Simulation summary

With r2SCAN meta-GGA, we obtain for Ti6N5 (space group C2/m) (remark: the magnetic order is undecided) a net magnetic moment μ of 0.0 μB/atom. Calculations on CdGe16Hf15 (space group Cm) with r2SCAN meta-GGA yield a ΔH_f of -0.6 eV atom⁻¹. Calculations on a (100) slab of GaLuO4Zn (space group C2/m) with r2SCAN meta-GGA yield a γ_surf of 0.7 J/m2. With r2SCAN meta-GGA, we obtain for PdScSn (space group P-62c) a bulk elastic modulus of 114 GPa. Calculations on a (0001) slab of Cu3Si (space group P63/mmc) with r2SCAN meta-GGA yield a r²SCAN adsorption energy E_ads of molecularly adsorbed CO2 of -0.08 eV. With r2SCAN meta-GGA, we obtain for a (10-1) slab of Ba5O6Y (space group C2/m) a γ_surf of 0.4 J/m2. Calculations on BiO3Sc (space group R3c) with r²SCAN+rVV10 yield a ΔH_f of -2.6 eV atom⁻¹. Calculations on a (110) slab of AgAlTe2 (space group I-42d) with r2SCAN meta-GGA (remark: on (110), C next to Al, H to Al and Te) yield a r2SCAN activation energy for dissociation of adsorbed CH4 of 1.54 eV, a r2SCAN activation energy for CH4 dissociation from the gas phase of 1.459 eV and a r2SCAN transition-state energy for CH4 dissociation of 1.46 eV. With PBE0, we obtain for O16P3VZn6 (space group P1) a calculated bandgap energy of 6.1 eV. With r²SCAN+U, we obtain for a neutral Ti vacancy in KFeTi3O8 (space group Cm) a vacancy-induced change in total magnetic moment of 0.00 μ_B. Calculations on Cl8Cs2Sr3 (space group C2/m) with r²SCAN+rVV10 yield a net magnetic moment μ of 0.0 μB/atom. With r2SCAN meta-GGA, we obtain for CaPd2Zr (space group P4/mmm) a theoretical density of 6.93 g/cm3, a decomposition energy (negative if stable) of 1 meV/atom, a cohesive energy of 4.68 eV atom⁻¹ and a N(E_F) of 0.63 per eV per atom. With derived from HSE06, and from the study of doping limits (r²SCAN+rVV10, against HSE06's band edges), we obtain for In2P4SnZn (space group I-4) a Fermi energy range ΔE_F between the two doping limits of 0.96 eV. With r²SCAN, against HSE06's band edges, we obtain for the H interstitial in monteponite (CdO) an E_f(H_i⁺, E_F = E_VBM) of -0.62 eV. Calculations on the (100) surface of RhAs3 (space group Im-3) with RPBE yield an E_ads(H) from RPBE of -0.38 eV, an adsorption energy of CH3 calculated with the RPBE functional of 0.08 eV and a RPBE adsorption energy difference ΔE_H − ΔE_CH3 of -0.47 eV. With r²SCAN+rVV10, we obtain for a neutral Ag vacancy in Ag6MgF12 (space group R-3) a vacancy-induced change in total magnetic moment of 1 μ_B. Calculations on a (110) slab of MoPt2-type Pt2W with RPBE yield an E_ads(H) from RPBE of -0.33 eV, an adsorption energy of CH3 calculated with the RPBE functional of 0.76 eV and a RPBE adsorption energy difference ΔE_H − ΔE_CH3 of -1.10 eV. With r2SCAN meta-GGA, we obtain for the (112) surface of GdPd2Si2 (space group I4/mmm) a work function Φ of 4.3 eV. With HSE06 hybrid DFT, we obtain for SrTa2O6 (space group Pnma) a calculated bandgap energy of 4.9 eV. As measured, SrTa2O6 (Pnma) has a band gap of 4.4 eV (powder, diffuse-reflection absorption spectroscopy). Calculations on InNaS2 (space group R-3m) with HSE06 hybrid DFT yield a net magnetic moment μ of 0.0 μB/atom. With HSE06 hybrid DFT, we obtain for AuIn15Se16S8 (space group Cm) a calculated bandgap energy of 1.0 eV. Calculations on Pr2Si3Zn6 (space group P-62m) with r2SCAN meta-GGA (remark: 4f moments left out) yield a net magnetic moment μ of 0.0 μB/atom. Calculations on a neutral S vacancy in La4S3Te (space group P63/mmc) with r²SCAN+rVV10 yield a vacancy-induced change in total magnetic moment of 0.00 μ_B. With r2SCAN meta-GGA, we obtain for the (110) surface of Sr24Hf6O35Te (space group P1) a γ_surf of 0.8 J/m2.